formula & symmetry & system & functional & computed E_gap [eV] & measured \\
\hline
In3Al2P5(010) surface & Cm, #8 & 8.1 Å film & HSEsol & 2.06 & In3Al2P5 (alloy, P63mc): band gap 2.23 eV (nanostructure, 300 K, photoluminescence) \\
Ru2RhPt & P4mm, #99 & - & PBEsol & 0.00 & - \\
Rb2PdSSe & Imm2 & (100) surface, 5.6 Å film & PBEsol & 0.00 & - \\
Cd3Ga & Cmcm, #63 & - & r2SCAN & 0.00 & - \\